β-InGaO₃(1 0 0) surface, 6.5 Å film; GGA-PBE; mean distance to the closest neighbouring atom: 1.937 Å; film thickness (nucleus to nucleus): 4.343 Å; smallest interatomic separation: 1.871 Å
rocksalt CsI(1 1 0) surface, 8.3 Å film; GGA-PBE; mean distance to the closest neighbouring atom: 3.859 Å; film thickness (nucleus to nucleus): 5.429 Å; smallest interatomic separation: 3.834 Å
CaMgTe₂ (No. 156); PET-OMAD-S (machine-learned potential); enthalpy of formation: -1.06 eV per atom
AlNbO₄ (No. 65), neutral oxygen-site vacancy (VO) (next to 1 Al and 2 Nb), under +2% of biaxial strain in the (001) plane ({001} on the underlying tetragonal axes), 24-atom cell, from the pure elements; GGA-PBE; E_form: 4.27 eV
TiMoAg2Al4 (P4/mmm), W substituting for Mo, 1 in 4; optB88-vdW (remark: doubtful: it includes the strain energy of another functional's geometry); energy of substitution: 0.71 eV
FeGa₃(1 0 0) surface (No. 136), 15.4 Å film; GGA-PBEsol (remark: doubtful); E_surf: 2.05 J m⁻²
ZnBi₂O₆(0 0 1) surface (No. 136), 9.9 Å film; PET-OMat-S (machine-learned potential); E_surf: 1.47 J m⁻²
rhombohedral GaLaO₃; GGA-PBEsol; average volume per atom: 11.7 Å^3/atom [measured: volume 11.91 Å³/atom (diffraction)]
wurtzite GaP; GGA-PBE; enthalpy of formation: -0.42 eV per atom [measured: GaP (sphalerite, F-43m): formation enthalpy -24.4 kcal/mol (298 K, dissociation pressure)]
Cs₄Ba₅Na₃ (No. 38); GGA-PBEsol; N(E) within ~0.4 eV of E_F: 1.040 states/eV per atom; mixing enthalpy with respect to P63/mmc CsBa₂ and P63/mmc CsNa₂: 22.86 meV atom⁻¹
HAlO₂(0 0 1) surface (No. 205), 7.1 Å film; GGA-PBEsol; electron affinity: 2.87 eV
SnGe2SeTe2 (P3m1); GGA-PBE; a-axis lattice constant: 4.231 Å; c: 10.91 Å; density ρ: 5.873 g/cc; mean distance to the closest neighbouring atom: 2.856 Å; smallest interatomic separation: 2.853 Å
HfZrS₄ (No. 11), indium-for-zirconium substitution (InZr), 1 in 4; GGA-PBEsol; a-axis lattice constant: 6.548 Å; b lattice parameter: 3.756 Å; c: 10.06 Å; average bond length at the dopant site (7 nearest neighbors): 2.662 Å; change in cell volume per atom: 1.138 %
IrCoGeSi(1 0 0) surface (No. 4), 13.8 Å film; optB88-vdW; workfunction: 4.54 eV
HfZrN2I2 (R3m); LDA (remark: doubtful: it includes the strain energy of another functional's geometry); enthalpy of formation: -2.04 eV per atom
BaSrAu₁₀ (No. 191); PET-OMat-S (machine-learned potential); G_Hill: 18.44 GPa; aggregate Young's modulus Y (VRH): 51.41 GPa; c11: 95.43 GPa; c12: 59.05 GPa; c13: 81.75 GPa; c33: 133.1 GPa
Al₃Ga₃As₄Sb₂ (No. 8); GGA-PBE; direction-averaged hole mass m_h (harmonic mean): 0.107 m₀; mixing enthalpy with respect to Imm2 Ga₃As₂Sb and Imm2 Al₃As₂Sb: 2.880 meV atom⁻¹
α-GeTe (R3m), (11-20) surface, 12.5 Å film; SCAN; electron affinity: 4.18 eV [measured: GeTe (R3m): electron affinity 4.2 eV (2e+20 carriers per cm³, from Al-Al2O3-GeTe junction, tunnelling)]
Sr₂HfTiO₆ (No. 87), nitrogen-for-oxygen substitution (NO) (6-fold site), 16.7% N; GGA-PBEsol (remark: doubtful); largest local magnetic moment (spin contribution): 0.479 Bohr magnetons
α-cristobalite SiO₂(0 0 1) surface, 10.7 Å film; LDA; electron affinity: 4.81 eV [measured: SiO2 (amorphous): electron affinity 0.9 eV (300 K, approximate)]
alumotantite (AlTaO₄), (0 1 0) surface, 16.9 Å film; HSE06@PBE; electron affinity: 3.13 eV
CdI2-type MgBr₂, nanosheet, 4 layers; PBE+D3(BJ); mean distance to the closest neighbouring atom: 2.671 Å; thickness excluding van der Waals radii: 21.82 Å; mean interlayer spacing ⟨d⟩: 6.264 Å
MgCdTe₂ (No. 160), neutral tellurium-site vacancy (VTe) (next to 3 Cd and 1 Mg), 28-atom cell, from the pure elements; r²SCAN+rVV10 (remark: doubtful: it includes the strain energy of another functional's geometry); E_form: 2.94 eV
CrSiTe₃ (No. 148), phosphorus-for-tellurium substitution (PTe), 1 in 18; r²SCAN+rVV10; total magnetization of the cell: 17 Bohr magnetons; largest local magnetic moment (spin contribution): 3.130 Bohr magnetons